In4Al3P4Sb3 (R3m); HSE06; computed smallest direct gap: 0.252 eV
MgHg<sub>4</sub>S<sub>2</sub>Se<sub>3</sub> (Imm2); HSE06; computed smallest direct gap: 0.629 eV
NaTiSe<sub>4</sub> (P2<sub>1</sub>/c), +3% biaxial strain in the (010) plane, other dimensions held; LDA; computed smallest direct gap: 0.846 eV
B1 yttrium nitride, +1.5% uniaxial strain along [001], other dimensions held; DD-RSH-CAM; computed smallest direct gap: 1.578 eV; vs experiment: unstrained YN (Fm-3m): smallest direct gap 1.45 eV (powder, optical absorption edge)
Li<sub>8</sub>SnSiO<sub>8</sub> (Amm2); evGW@r2SCAN; computed smallest direct gap: 7.263 eV
LuGaCl6 (C2); PBEsol; computed smallest direct gap: 3.549 eV
NiZnC<sub>4</sub>N<sub>4</sub> (P4<sub>2</sub>/mcm), at 3 GPa; ωB97X; computed smallest direct gap: 10.44 eV
MgPb<sub>3</sub>S<sub>3</sub>Se (R3m); PBEsol; computed smallest direct gap: 0.492 eV
NaSrSb (P6<sub>3</sub>/mmc), -0.5% uniaxial strain along [1-100]; HSE06; computed smallest direct gap: 0.269 eV; energy relative to the unstrained cell: 0.040 meV/atom; uniaxial stress, positive in tension: -0.064 GPa
K<sub>4</sub>CuAgSbBi (Cm), +0.5% uniaxial strain along [001]; r2SCAN; computed smallest direct gap: 1.501 eV
B<sub>3</sub>Al<sub>4</sub>As<sub>6</sub>Sb (Imm2); HSE06; computed smallest direct gap: 0.694 eV
Ba2LaTaO6 (R-3), -1% biaxial strain in the (11-20) plane; v2-sregTM (remark: doubtful: the cells may differ in a second way, such as a distortion that only some of them made, so their differences needn't come from the stated change); computed smallest direct gap: 3.866 eV
CdAl4As2P2S (Pm), +1.5% biaxial strain in the (001) plane, other dimensions held; PBEsol; computed smallest direct gap: 1.521 eV
CuBSSe (Cc), at 12 GPa; PBEsol; computed smallest direct gap: 1.063 eV
Sc2GeO5 (C2/c), +2% uniaxial strain along [010], other dimensions held; WC; computed smallest direct gap: 4.148 eV
HfFe<sub>2</sub>Ge (Fm-3m); TASK; computed smallest direct gap: 0.480 eV
InAl3P2SbAs (Cm), -2% biaxial strain in the (100) plane; HSE06; computed smallest direct gap: 1.699 eV; hole mass (harmonic mean over directions): 0.258 m_e; energy relative to the unstrained cell: 10.04 meV/atom; mean in-plane stress, positive in tension: -3.385 GPa
Ca<sub>2</sub>AgCuS<sub>2</sub>F<sub>2</sub> (P-4m2); evGW0@r2SCAN; computed smallest direct gap: 2.435 eV; median energy of the optical transitions: 7.156 eV
rhombohedral BiFeO3 (R3c); WC; computed smallest direct gap: 1.008 eV
Mg<sub>8</sub>SeTe<sub>7</sub> (Fmm2); PBEsol; computed smallest direct gap: 2.230 eV
ZnTe (P63mc), +2% biaxial strain in the (0001) plane, other dimensions held; AM05; computed smallest direct gap: 1.069 eV; vs experiment: unstrained ZnTe (F-43m): band gap 2.26 eV (bulk)
C<sub>12</sub>H<sub>12</sub>S<sub>4</sub> (P2<sub>1</sub>/c), at 2 GPa; rVV10 (remark: doubtful: the cell isn't fully relaxed); computed smallest direct gap: 1.143 eV
ScBiO<sub>3</sub> (P-1); PBEsol; computed smallest direct gap: 2.658 eV
Pb2S3 (R-3); HSE06; computed smallest direct gap: 0.876 eV
orthorhombic inverse perovskite Sr<sub>3</sub>SiO; LDA; computed smallest direct gap: 0.253 eV; vs experiment: band gap 0.84 eV (powder, diffuse reflectance)
BaSc<sub>4</sub>O<sub>7</sub> (Pmmn); HSE06; computed smallest direct gap: 5.822 eV; median energy of the optical transitions: 9.622 eV
C<sub>5</sub>H<sub>3</sub>I<sub>2</sub>N (Fmm2), -0.75% uniaxial strain along [100]; HSE06+D3; computed smallest direct gap: 4.522 eV; energy relative to the unstrained cell: 0.082 meV/atom; uniaxial stress, positive in tension: -0.089 GPa
stishovite (silica); evGW0@r2SCAN; computed smallest direct gap: 8.770 eV; vs experiment: optical gap 8.75 eV (single crystal, 290 K, optical absorption threshold)
SiSn (P6<sub>3</sub>mc), +1% biaxial strain in the (0001) plane; B3PW91; computed smallest direct gap: 1.031 eV
Mg2RuH6 (Fm-3m); HSE06; computed smallest direct gap: 4.567 eV
Si3TeO8 (C2), on the lattice of TeSe3O8; r2SCAN; computed smallest direct gap: 3.587 eV
LiScPb<sub>2</sub>O<sub>6</sub> (R3), on the lattice of LiTiPb2O6; HSE06; computed smallest direct gap: 2.223 eV